IrBrCl3 (Cc) by r²SCAN+rVV10 => magnitude of the Ir spin magnetic moment with spin-orbit coupling 0.21 μB, magnitude of the Br spin magnetic moment with spin-orbit coupling 0.10 μB
Co$_5$GaS$_8$ (F$\bar{4}$3m) by DFT-r2SCAN => magnetic moment per atom 0.00 μB/atom
MgPt$_2$Al$_5$ (Immm) by DFT-r2SCAN => main component V$_{zz}$ of the EFG tensor at Pt -21.5 ×10²¹ V/m², asymmetry parameter η of the Pt EFG tensor 0.52
YAuGa (C2/m) by DFT-r2SCAN => asymmetry parameter η of the Y EFG tensor 0.24, main component V$_{zz}$ of the EFG tensor at Au 23.2 ×10²¹ V/m², asymmetry parameter η of the Au EFG tensor 0.09, abs(C$_Q$) for Au 306 MHz, highest NQR transition frequency for Au 153 MHz
BaMgO$_2$ (P4/nmm), manganese-on-magnesium substitution (Mn$_{Mg}$) by r²SCAN with HSE06 band edges => transition level ε(+3/+2) measured from the VBM 0.35 eV
Rb$_2$PbMnCl$_6$ (Fm$\bar{3}$m) by r²SCAN+SOC => m$_{orb}$(Mn) for M ∥ [1 1 $\bar{1}$] 0.007 μB, m$_{orb}$(Mn) for M ∥ [1 $\bar{1}$ 0] 0.007 μB
amorphous Ti$_{0.7}$Zr$_{0.3}$O$_2$/4H-SiC stack by r²SCAN with hybrid band edges (remark: a learned potential made the glass; this method failed a lab check: barrier for electrons) => conduction-edge offset (Ti$_{0.7}$Zr$_{0.3}$O$_2$ relative to 4H-SiC) -0.259 eV
C$_{16}$H$_{20}$Gd$_2$O$_{20}$S$_2$ (P$\bar{1}$) by r²SCAN+SOC => MAE per unit volume 0.048 MJ/m³, anisotropy energy E$_{ani}$ 0.088 meV per magnetic atom
Ag$_2$CdSnSe$_2$S$_2$ (Fmm2) by GW (G₀W₀@r²SCAN) => calculated direct gap E$_g$^dir 0.97 eV, calculated band gap with SOC 0.96 eV, calculated minimum direct band gap with spin-orbit coupling 0.96 eV
BaLaAuS$_3$ (Cmcm) by r²SCAN+SOC => Seebeck coefficient α at 900 K without doping -490 uV/K
Ga$_4$AsP$_3$ (P$\bar{4}$3m), arsenic self-interstitial (As$_{i}$) by r²SCAN with HSE06 band edges => number of singly occupied orbitals in the +1 charge state 0.00, number of singly occupied orbitals in the 0 charge state 1, number of singly occupied orbitals in the -1 charge state 0.00
CaIn$_5$ (Cmmm) by DFT-r2SCAN => convex hull distance ΔE$_{hull}$ 47 meV/atom
MnNi$_2$ (C2/m) by r²SCAN+SOC => MAE per unit volume 0.28 MJ/m³, anisotropy energy E$_{ani}$ 0.020 meV per magnetic atom, μ₀H_K 0.41 T, magnetic hardness parameter 0.35, theoretical maximum energy product 418 kJ/m³
Sc$_7$Pt$_2$Te$_2$ (Imm2) by DFT-r2SCAN => main component V$_{zz}$ of the EFG tensor at Pt 30.2 ×10²¹ V/m², asymmetry parameter η of the Pt EFG tensor 0.31
SmPtSn (Pnma) by DFT-r2SCAN => main component V$_{zz}$ of the EFG tensor at Pt 9.83 ×10²¹ V/m², asymmetry parameter η of the Pt EFG tensor 0.56
InGaIrO$_6$ (P$\bar{3}$1c) by DFT-r2SCAN => magnitude of the Ir spin magnetic moment with spin-orbit coupling 0.95 μB, magnitude of the O spin magnetic moment with spin-orbit coupling 0.14 μB
LaFeGa (C2/m) by r²SCAN+SOC => lanthanum orbital moment m$_{orb}$ for the [−0.14 0 1] spin direction -0.015 μB, iron orbital moment m$_{orb}$ for the [−0.14 0 1] spin direction 0.054 μB, gallium orbital moment m$_{orb}$ for the [−0.14 0 1] spin direction -0.004 μB, orbital magnetic moment of lanthanum with spins along the b axis -0.015 μB, orbital magnetic moment of iron with spins along the b axis 0.042 μB, orbital magnetic moment of gallium with spins along the b axis -0.001 μB
Ca$_3$Pt$_2$Au (P4/mmm), 197Au Mössbauer parameters by DFT-r2SCAN => gold quadrupole splitting Δ 0.08 mm/s
TiIrZn2 (P21/m) by DFT-r2SCAN => abs(C$_Q$) for Ir 198 MHz, highest NQR transition frequency for Ir 100 MHz
Zn$_4$B$_6$O$_{13}$ (I$\bar{4}$3m), chlorine-on-oxygen substitution (Cl$_{O}$), 2a position (0, 0, 0), optimal growth conditions for forming this defect by r²SCAN with HSE06 band edges (remark: further charges may be stable) => defect formation energy with E$_F$ halfway between the VBM and CBM 0.57 eV
CaLaPdAu (Amm2) by DFT-r2SCAN => abs(C$_Q$) for La 5.60 MHz, highest NQR transition frequency for La 1.20 MHz
AuTi$_3$S$_6$ (R$\bar{3}$), 197Au Mössbauer parameters by DFT-r2SCAN => gold quadrupole splitting Δ -0.29 mm/s, main component V$_{zz}$ of the EFG tensor at Au -2.76 ×10²¹ V/m², asymmetry parameter η of the Au EFG tensor 0.00
MoO$_2$ICl (Cc) by r²SCAN+rVV10 shifted to the HSE06 gap => 589 nm absorption coefficient due to k-conserving transitions 33 per μm, ideal solar cell efficiency for a 0.5 μm thick absorber with direct absorption only 32.4 %
FeB (Cmcm) by r²SCAN+SOC => MAE per unit volume 0.60 MJ/m³, anisotropy energy E$_{ani}$ 0.060 meV per magnetic atom; vs experiment: FeB (Pnma): magnetic anisotropy constant = 0.4 MJ/m³ (an effective constant for the orthorhombic crystal, at room temperature)